Simulation summary

compound; symmetry; case; observed; method; remark; result
Heusler InPd2Sc; -; -; -; hybrid DFT (HSE06); -; calculated band gap 0.00 eV
trigonal Al3As2GaN2; #156; on the lattice of GaAl3N2P2; -; MS1; -; density of states within about 0.2 eV of the Fermi energy 0.069 states/eV per atom
tetragonal yttrium niobium selenide YNbSe4; #88; -; -; TM; -; average volume per atom 25.9 Å³ per atom
tetragonal Zr4FeCo intermetallic; #97; -; -; DFT (r2SCAN); -; calculated band gap 0.00 eV
trigonal Cd4Hg2SeTe5; #156; -; -; Stillinger-Weber (force field); -; "G_VRH 18.78 GPa; Hill Young's modulus EH 49.31 GPa; second-order elastic constant C11 70.60 GPa; second-order elastic constant C12 32.59 GPa; second-order elastic constant C13 28.78 GPa; second-order elastic constant C33 73.30 GPa"
CoF3; R-3c; -; volume = 12.09 Å³/atom (diffraction); r2SCAN+rVV10; -; average volume per atom 11.3 Å³ per atom
tetragonal strontium zirconium titanium nitride Sr2ZrTiN4; #99; on the lattice of Ba2ZrTiN4; -; DFT (r2SCAN); without LO-TO splitting; highest optical phonon frequency at Γ 762 cm^-1
orthorhombic gallium monochloride; #63; +0.8% uniaxial strain along [001]; -; PET-OMat-S+D3(BJ) (machine-learned potential); doubtful: it relaxed to a cell whose proportions differ from the given one's by over 8%; average volume per atom 26.5 Å³ per atom
NiAs-type CuSn; -; +1% biaxial strain in the (0001) plane; -; DFT-PBEsol; without LO-TO splitting; highest optical phonon frequency at Γ 240 cm^-1
zincblende mercury telluride; -; at 8 GPa; HgTe (F-43m) at ambient pressure: band gap = 0 eV (a semimetal, at an unstated temperature); TM; -; calculated band gap 0.00 eV
rhombohedral tin hafnium oxide SnHfO3; #160; -3% biaxial strain in the (0001) plane; -; DD-r2SCANH; -; calculated band gap 4.33 eV
tetragonal V3Al intermetallic; #123; -; -; DFT-PBEsol; without LO-TO splitting; highest optical phonon frequency at Γ 331 cm^-1
monoclinic Ag4CsKRb2S4; #12; -; -; DFT-PBEsol; -; bulk modulus K 37 GPa
tetragonal ordered In0.75Ga0.25N; #121; -; -; DFT-PBEsol; -; average volume per atom 14.4 Å³ per atom
orthorhombic Ca2AgMg intermetallic; #38; -; -; DFT (r2SCAN); -; lowest ω_opt(Γ) (< 0 if imaginary) 84.37 cm^-1
monoclinic AlBN2; #7; +0.5% uniaxial strain along [001]; -; r2SCAN+rVV10; -; average volume per atom 8.9 Å³ per atom
SrCa3Cd2O6; C2; -; -; hybrid DFT (HSE06); -; calculated band gap 3.44 eV
A15 AsV3; -; -; -; WC; -; average volume per atom 12.9 Å³ per atom
Sc2TiN3; Immm; on the lattice of Sc2ZrN3; -; PBEsol+DMFT; -; "largest lasting magnetic moment of any d shell in the paramagnetic regime 0.106 μ_B; max. instantaneous d moment 1.367 μ_B; quasi-particle mass in units of the bare band mass 1.137"
TaCu3; P4/mmm; -; -; DFT-PBEsol; -; average volume per atom 13.0 Å³ per atom
tetragonal MgN2Sb2Sr5; #139; -; -; DFT (LDA); doubtful: the cell and its end members may not have kept one structure; mixing energy relative to Sr3NSb and Mg3NSb in the Pm-3m structure 3.445 meV per atom
monoclinic AsBaCaIn2P; #12; -; -; DFT (r2SCAN); -; average volume per atom 28.7 Å³ per atom
InAlTe3; P21/m; +1.2% shear strain between [010] and [001]; -; MACE-MPA-0+D3(BJ) (machine-learned potential); -; lowest ω_opt(Γ) (< 0 if imaginary) 27.28 cm^-1
tetragonal In2NiCu intermetallic; #123; -; -; DFT (LDA); -; "density of states within about 0.2 eV of the Fermi energy 0.259 states/eV per atom; mean Fermi velocity ⟨vF⟩ 9.823 10⁵ m/s"
rhombohedral titanium diselenide; #160; -; -; DFT (LDA); without LO-TO splitting; highest optical phonon frequency at Γ 309 cm^-1
hexagonal calcium oxide; #194; -; CaO (rocksalt, Fm-3m): band gap = 6.9 eV; M06-SX; -; calculated band gap 4.41 eV
BaCd2AgZn; Fmm2; -; -; hybrid DFT (HSE06); -; calculated band gap 0.00 eV
CrB-type yttrium monosilicide; #63; -0.8% uniaxial strain along [100]; -; DFT-PBEsol; -; average volume per atom 21.0 Å³ per atom
tetragonal tungsten oxytetrachloride; #79; -; -; r2SCAN+rVV10; without LO-TO splitting; highest optical phonon frequency at Γ 821 cm^-1
orthorhombic indium gallium aluminum phosphide InGa2Al2P5; #44; -; -; DFT (r2SCAN); -; average volume per atom 21.3 Å³ per atom
cubic rubidium lead zinc fluoride Rb2PbZnF6; #225; -; -; hybrid DFT (HSE06); -; calculated band gap 5.48 eV
monoclinic Ge4HfNb2Ta2Zr3; #5; -; -; DFT (r2SCAN); -; formation energy from the elements -0.73 eV per atom